First-principles data

Crystal  Symmetry  Case  measured  Theory  Remark  Result
ordered CdS0.2Se0.6Te0.2(11-20) slab  R3m, no. 160  6.5 Å film  -  HSE06  -  electron affinity 3.78 eV
AlIn2NP2(010) slab  Imm2, no. 44  5.9 Å film  -  HSE06  -  electron affinity 4.26 eV
PrNi2Ge2  I4/mmm  La substituting for Pr, 1 in 5  -  PBEsol  -  lattice constant a 4.110 Å; lattice constant c 9.651 Å; mean distance from the doped site to its 18 nearest neighbours 3.223 Å; change in volume per atom 0.921 %
NiSi2TiV2  R-3m, no. 166  neutral Ni monovacancy, 24-atom cell, from the pure elements  -  PBEsol  -  formation energy 0.15 eV
O3PtSr(110) slab  Cmcm, no. 63  6.1 Å film  -  BEEF-vdW  -  computed band gap 0.00 eV
O4SnSr2  P42/ncm, no. 138  P replacing O (site 1 of 3), 1 in 16  undoped O4SnSr2 (Cmce): optical gap 4.6 eV (roughly, at an unstated temperature, by optical absorption)  HSE06  -  computed widest gap near the Fermi level 1.439 eV; computed gap between filled and empty levels 0.154 eV; net spin moment of the cell 1 μB; largest spin moment on one atom 0.489 μB
BaO6SnTi2  P4mm, no. 99  N replacing O (site 4 of 4), 1 in 24  -  HSE06  -  substitution energy 4.93 eV
CoO6Sb2(10-11) slab  P-31m, no. 162  9.4 Å film  -  r2SCAN  not the ground state  surface energy 1.10 J/m2
Co2NbSi2Ti  Cm, no. 8  -  -  HSE06  -  volume 14.5 Å³/atom
PS8V4  F-43m, no. 216  -  -  OFR2  -  density of states within about 0.4 eV of the Fermi level 0.502 states/eV per atom; spin polarisation near the Fermi level -28.71 %; largest spin moment on one atom 0.859 μB
Br4Sb4Se3Te  P3m1, no. 156  -  -  SCAN+rVV10  -  formation energy -0.50 eV/atom
PdRhY2  P4/mmm, no. 123  Pt replacing Pd, 1 in 8  -  HSE06  -  substitution energy -0.67 eV
Au3Mg2Ti(101) slab  P4/mmm, no. 123  12.0 Å film  -  r2SCAN  -  work function 3.98 eV
D022 NbPd3  I4/mmm  Cd substituting for Nb, 11.1% Cd  -  HSE06  -  density of states within about 0.4 eV of the Fermi level 0.347 states/eV per atom
AsCaLi  -  slab model of the (001) surface, about 8 Å thick  -  HSE06  -  electron affinity 1.69 eV
ordered Cd0.75Zn0.25S  Amm2, no. 38  neutral interstitial O atom, 32-atom cell  -  DD-RSH-CAM  -  computed widest gap near the Fermi level 2.835 eV; computed gap between filled and empty levels 2.835 eV